compound & symmetry & system & theory & remark & result & experiment \\
\hline
LiCa3OsO6 & R-3c & - & BLYP & in its own antiferromagnetic order & magnetic moment 0.0 μB per atom & - \\
delafossite cuprous chromite & - & - & r2SCANh & - & unit cell dimension a 2.964 Å; unit-cell parameter c 17.059 Å & a = 2.975, c = 17.102 Å (mcconnellite) \\
strontium hydroxide & Pnma & - & HSE06 & - & cell length b 3.933 Å; unit-cell parameter c 6.054 Å & - \\
osmium digermanide & C2/m & - & revPBE+D3 & - & computed bandgap energy 0.0 eV & - \\
Pr$_{3}$Ga$_{3}$Ge$_{2}$O$_{10}$S$_{3}$ & P$\bar{6}$2c & - & vdW-DF-cx & 4f levels left out & computed bandgap energy 3.1 eV & - \\
potassium chloride & - & - & r2SCAN+rVV10 & - & elastic constant C$_{33}$ 52.4 GPa; elastic constant C$_{44}$ 6.2 GPa; elastic constant C$_{66}$ 6.2 GPa & C44 = 6.2 GPa (rock-salt, single crystal, 293 K) \\
gamma-InSe & R3m & - & AM05 & it relaxed far from the starting structure & computed bandgap energy 1.6 eV & band gap = 1.26 eV (γ, single crystal, 300 K, direct) \\
rock-salt vanadium mononitride & Fm$\bar{3}$m & - & OFR2 & - & bulk modulus 339 GPa & VN (Fm-3m): bulk modulus = 267.7 GPa (film, from elastic constants measured by line-focus acoustic microscopy) \\
minium (lead(II,IV) oxide) & - & - & revPBE & - & unit cell dimension a 9.182 Å; unit-cell parameter c 6.829 Å & a = 8.815, c = 6.565 Å (minium, 298 K, X-ray diffraction) \\
tetragonal scheelite BVO & I4$_{1}$/a & - & B3LYP & of the electrons alone, at long wavelengths & refraction index 2.42; birefringence δ 0.175 & BiVO4 (phase not stated): refractive index = 2.45 (single crystal, at 670 nm, mean refractive index) \\
Er2CdS4 & Fd-3m & - & PBEsol & - & ΔE$_{f}$ -1.7 eV/atom & - \\
wakefieldite (yttrium orthovanadate) & - & - & LAK & - & average volume per atom 14 Å³ per atom & volume = 13.28 Å³/atom (diffraction) \\
Nd4InSbS9 & P43212 & - & PBEsol & 4f levels left out & computed direct band gap 2.05 eV & - \\
Cs$_{2}$SnP$_{2}$Se$_{6}$ & P2$_{1}$/c & - & HSE06 & - & computed direct band gap 2.82 eV & band gap = 2.06 eV (monoclinic) \\
calcium tungsten oxide & I4$_{1}$/a & - & vdW-DF-cx & - & modulus of elasticity in shear (isotropic) 33.9 GPa; orientation-averaged Young's modulus 89.3 GPa; Poisson's ratio (polycrystalline average) 0.316; elastic constant C$_{11}$ 146 GPa; elastic constant C$_{12}$ 67.1 GPa; elastic constant C$_{13}$ 44.8 GPa & shear modulus = 37.23 GPa (tetragonal, 293 K, Hill average of single-crystal elastic constants), Young's modulus = 96 GPa, Poisson's ratio = 0.29, C11 = 143.9 GPa (300 K, ultrasound velocities), C12 = 61 GPa (scheelite, single crystal, 298 K), C13 = 41 GPa (scheelite, single crystal, 298 K) \\
rhombohedral potassium iodate & - & - & r2SCAN+D3 & - & ε$_{inf}$ 3.55 & - \\
rutile stannic oxide & - & at the r²SCAN equilibrium geometry & G0W0 from PBE & - & computed bandgap energy 2.9 eV & band gap = 3.5 eV (n-type electrode) \\
terbium orthophosphate & I4$_{1}$/amd & - & PBE0 & 4f levels left out & computed direct band gap 8.73 eV & - \\
monoclinic europium(III) phosphate & - & - & PBEsol & - & average volume per atom 12 Å³ per atom & volume = 11.73 Å³/atom (diffraction) \\
PbO & P4/nmm & - & r2SCAN0 & - & ε$_{inf}$ 4.89 & - \\
intermetallic NbAu$_{2}$ & P6/mmm & - & PET-OMATPES (a learned potential that was trained on r2SCAN), at its own relaxed structure and not DFT's & - & average volume per atom 17 Å³ per atom & volume = 16.69 Å³/atom (diffraction) \\
hcp hafnium & P6$_{3}$/mmc & - & B3LYP & - & average volume per atom 23 Å³ per atom & volume = 22.38 Å³/atom (diffraction) \\
gadolinium orthoferrite perovskite & - & - & RPBE & - & ε$_{inf}$ 10.0 & - \\
CaTe$_{2}$O$_{5}$ & P2$_{1}$/c & - & r2SCANh & - & ΔE$_{f}$ -1.7 eV/atom & - \\
SrCd$_{2}$Sb$_{2}$ (strontium cadmium antimonide) & P$\bar{3}$m1 & - & HSE06 & - & ΔE$_{f}$ -0.6 eV/atom & - \\
tongbaite (chrome carbide) & - & - & PBE & - & unit cell dimension a 5.481 Å; cell length b 2.789 Å; unit-cell parameter c 11.464 Å & a = 5.53 Å (oP20, on the paper's own axes) \\
cubic BTO & Pm$\bar{3}$m & - & SCAN & - & unit cell dimension a 3.989 Å & a = 4.01 Å (cubic, above 120 C) \\
thallium tetrathiophosphate & Pnma & - & r²SCAN & - & ΔE$_{f}$ -0.5 eV/atom & - \\
AgCd2GaS4 & Pmn21 & - & r2SCAN+rVV10 & - & unit cell dimension a 8.133 Å; cell length b 6.889 Å; unit-cell parameter c 6.606 Å & a = 8.139, b = 6.939, c = 6.601 Å (293 K, diffraction, on the paper's own axes) \\
WOF4 & P-1 & - & revPBE & it relaxed far from the starting structure & average volume per atom 28 Å³ per atom & WOF4 (C2/m): volume = 14.86 Å³/atom (diffraction) \\
hexagonal lanthanum(III) bromide & - & - & vdW-DF2 & - & unit cell dimension a 8.239 Å; unit-cell parameter c 4.635 Å & a = 7.97, c = 4.51 Å (Y(OH)3 type) \\
Sb2O5 & C2/c & - & MACE-MPA-0 (a learned potential that was trained on PBE), at its own relaxed structure and not DFT's & - & ΔE$_{f}$ -1.2 eV/atom & formation enthalpy = -234 kcal/mol (298 K) \\